| Formula | Space group | Method | Calculated band gap [eV] | experiment |
|---|---|---|---|---|
| titanium arsenide | P-6m2 | HSE06 hybrid DFT | 0.0 | TiAs (P63/mmc): band gap = 0 eV (metallic, no gap) |
| Ta2NbAsSb2 | Amm2 | HSE12s | 0.0 | - |
| Cu2HgGeS2Se2 | Fmm2 | HLE17 | 0.5 | - |
| InSn2Sb | R3m | BEEF-vdW | 0.0 | - |
| Mo3B2 | P4/mbm | r2SCAN meta-GGA | 0.0 | - |
| PtRhCu2 | Fm-3m | PBEsol+DMFT | 0.0 | - |
| LaMn2Al2C | P4/mmm | HSE06 hybrid DFT | 0.0 | - |
| NaAu3ZrSe4 | P-43m | r2SCAN0 | 1.7 | - |